First-principles data

Within SCAN, Ca8BiSb5 (space group I-4) is found to have a density of states within about 0.4 eV of the Fermi level of 0.584 states/eV per atom.
Within SOGGA, a neutral Ni-on-Ag antisite defect in NiAgAl2 (space group P4/mmm) (periodic cell with 32 atoms) is found to have a density of states within about 0.4 eV of the Fermi level of 0.304 states/eV per atom.
Sc substituting for Ba (6-fold site) in Ba3P2O8 (space group R-3m) (8.33% Sc) was studied in r²SCAN+D3(BJ)-ATM (remark: doubtful: the cells may differ in a second way, such as a distortion that only some of them made, so their differences needn't come from the stated change), where its calculated widest gap near the Fermi level equals 4.596 eV and its calculated gap between filled and empty levels equals 0.535 eV.
Within hybrid DFT (HSE06), the (001) surface of Sn2Se3 (space group Pnma) (21.4 Å film) is found to have a calculated smallest direct gap of 0.998 eV.
The (100) surface of InGaPSb (space group Pmm2) (6.3 Å film) was studied in SOGGA (remark: doubtful: it includes the strain energy of another functional's geometry), where its surface energy equals 0.56 J/m².
A neutral Na-on-Li antisite in Rb2NaLiTe2 (space group P-4m2) (24-atom cell, from the pure elements) was studied in DFT (LDA) (remark: doubtful: it includes the strain energy of another functional's geometry), where its formation energy equals 0.02 eV.
Experiment gives LaInO3 (Pnma) a volume of 13.97 Å³/atom (295 K, diffraction). orthorhombic lanthanum indate (space group Pnma) was studied in DFT (r2SCAN), where its volume equals 14.1 Å³ per atom.
Within EAM (force field), TiMoW4PtAl (space group Pm) is found to have a volume of 16.8 Å³ per atom.